PBE predicts that AlNbO4 (Cmmm) (+2% biaxial strain in the (001) plane) has a cell length a of 6.561 Å, a b of 6.717 Å, a unit-cell edge length c of 2.967 Å, a mass density of 4.670 g/cm3, a mean nearest-neighbor separation of 1.970 Å and a minimum distance from Nb to its nearest neighbors of 1.993 Å.
PBEsol predicts that KAgBr2 (P-3m1) (under biaxial strain of +1.5% in the (0001) plane) has a cell length a of 4.299 Å, a unit-cell edge length c of 7.146 Å, a mass density of 4.454 g/cm3, a mean nearest-neighbor separation of 2.978 Å, a minimum distance from K to its nearest neighbors of 3.248 Å and a largest K–ligand distance in the first coordination shell of 3.573 Å.
LDA predicts that CoNi3Si8 (P4/mmm) has a cell length a of 3.781 Å, a unit-cell edge length c of 10.59 Å, a mass density of 5.045 g/cm3 and a mean nearest-neighbor separation of 2.294 Å.
In the lab, La2NCl3 (Ibam) shows a = 6.922, b = 13.758 Å (Guinier powder X-ray diffraction, on the paper's own axes). PBEsol predicts that La2NCl3 (Ibam) has a cell length a of 6.821 Å, a b of 13.69 Å, a unit-cell edge length c of 6.069 Å, a mass density of 4.666 g/cm3, a mean nearest-neighbor separation of 2.623 Å and a minimum distance from Cl to its nearest neighbors of 2.880 Å.